1. tetragonal Li2Cu2SeTe [P4mm, #99]: PET-OMAD-S (machine-learned potential) cell volume per atom 17.0 A^3/atom
2. tetragonal HfTaB2 [P4/mmm, #123]: rev-vdW-DF2 cell volume per atom 12.9 A^3/atom
3. Zr3P2S3 [P-62m]: PBE cell volume per atom 19.9 A^3/atom
4. hexagonal Na6CS [P-6m2, #187]: PBEsol cell volume per atom 21.1 A^3/atom
5. orthorhombic Mg2CuZnO4 [Amm2, #38]: PBE cell volume per atom 12.7 A^3/atom
6. A-lanthanum sesquioxide, +2% (0001) biaxial strain: PET-OMat-S (machine-learned potential) cell volume per atom 16.8 A^3/atom [lab value: unstrained La2O3 (Ia-3): volume 18.62 Å³/atom (diffraction)]
7. tetragonal BaMnSb2 [I4/mmm, #139], +2.4% (001) biaxial strain: PBE (remark: not the ground state) cell volume per atom 31.3 A^3/atom [lab value: unstrained BaMnSb2 (I4/mmm): volume 31.22 Å³/atom (diffraction)]
8. VNiSb [F-43m]: PBEsol cell volume per atom 16.4 A^3/atom
9. chalcopyrite zinc tin diarsenide, P = 1.5 GPa: PBEsol cell volume per atom 24.4 A^3/atom [lab value: ZnSnAs2 (I-42d) at ambient pressure: volume 25.04 Å³/atom (diffraction)]
10. HgBe2S3 [P63mc]: PBE cell volume per atom 18.0 A^3/atom
11. orthorhombic Al5P4As [Imm2, #44], uniaxial strain ∥ [100]: -1%: WC cell volume per atom 21.1 A^3/atom
12. trigonal B2NP [P3m1, #156]: PBE cell volume per atom 8.9 A^3/atom
13. tetragonal YInN2 [P4/nmm, #129], -0.75% (001) biaxial strain: MACE-MPA-0+D3(BJ) (machine-learned potential) cell volume per atom 13.6 A^3/atom
14. rhombohedral ZrTiN2 [R-3m, #166], P = 10 GPa: PET-OMat-S (machine-learned potential) cell volume per atom 10.5 A^3/atom
15. monoclinic W3Ti4MoSi8 [Pm, #6], +0.8% (010) biaxial strain: r²SCAN cell volume per atom 14.4 A^3/atom
16. orthorhombic W3MoSe8 [Pmm2, #25], P = 6 GPa: SevenNet-l3i5+D3(BJ) (machine-learned potential) cell volume per atom 18.2 A^3/atom
17. cubic perovskite lead metastannate [Pm-3m, #221]: LDA cell volume per atom 13.2 A^3/atom [lab value: PbSnO3 (Fd-3m): volume 15.39 Å³/atom (diffraction)]
18. tetragonal Sr2NbSnO6 [P4/mmm, #123]: PBE cell volume per atom 14.9 A^3/atom
19. Ag3CuIn4 [Pmm2]: PBE cell volume per atom 21.3 A^3/atom
20. hexagonal V2W3N5 [P-6m2, #187], uniaxial strain ∥ [0001]: -1.2%: PET-MAD-S 1.6 (machine-learned potential) cell volume per atom 9.5 A^3/atom
21. Al2SeS [P63mc]: PBE+D3(BJ) cell volume per atom 22.9 A^3/atom
22. tetragonal SnSi7 [I-42m, #121]: GFN1-xTB (tight binding) cell volume per atom 22.9 A^3/atom
23. tetragonal MoW2N3 [I4/mmm, #139]: r2SCAN+SOC cell volume per atom 10.3 A^3/atom
24. orthorhombic Au2GaSb [Pmn2_1, #31]: PBEsol cell volume per atom 19.9 A^3/atom
25. trigonal Sc2Ge2Se5 [P-3m1, #164]: optB88-vdW cell volume per atom 24.1 A^3/atom
26. Hg6S5Se [P3m1]: LDA cell volume per atom 25.2 A^3/atom
27. ScInSi2O7 [C2]: MACE-MPA-0 (machine-learned potential) cell volume per atom 12.2 A^3/atom
28. trigonal Hg2AsCl [P3m1, #156]: PBE cell volume per atom 32.4 A^3/atom
29. orthorhombic NaLiMg2F6 [Amm2, #38], +2% (100) biaxial strain: r²SCAN cell volume per atom 10.6 A^3/atom
30. orthorhombic LaSc6AlN8 [Pmm2, #25]: MACE-MPA-0 (machine-learned potential) cell volume per atom 12.1 A^3/atom
31. orthorhombic Hf2CSi [Pmm2, #25]: PET-MAD-S 1.6 (machine-learned potential) cell volume per atom 16.3 A^3/atom
32. orthorhombic Mg3ZnO4 [Imm2, #44], uniaxial strain ∥ [100]: -2%: MACE-MPA-0 (machine-learned potential) cell volume per atom 11.3 A^3/atom